First-principles data

the Hf-Ag-Ga compound Hf<sub>2</sub>AgGa (Fm-3m, #225) was studied in rMS-RPBEl, where its mean atomic volume equals 18.7 Å³/atom.
Within DFT (r2SCAN), the Mg-Ti-Zn compound MgTiZn (P4/nmm, #129) is found to have a mean atomic volume of 17.5 Å³/atom.
Experimentally, unstrained ZnS (4-layer polytype, P63mc) has a volume of 19.81 Å³/atom (diffraction). 4H-ZnS (-0.5% uniaxial deformation along [0001]) was studied in DFT (PBEsol), where its mean atomic volume equals 19.1 Å³/atom.
MoCuNi2 (I-4m2) was studied in hybrid DFT (HSE06), where its mean atomic volume equals 11.9 Å³/atom.
Within DFT (r2SCAN), Cs4Au2SbAs (Amm2) is found to have a mean atomic volume of 39.7 Å³/atom.
BaBi2ZrO6 (R-3) (at 4.5 GPa) was studied in DFT (LDA), where its mean atomic volume equals 15.8 Å³/atom.
Within DFT (r2SCAN), MgCdO<sub>2</sub> (magnesium cadmium oxide) (R3m, #160) ((0001) in-plane biaxial strain of +3.6%) is found to have a mean atomic volume of 14.6 Å³/atom.
Pd3FeAg2 (P4/mmm) was studied in MS-B86bl, where its mean atomic volume equals 15.3 Å³/atom.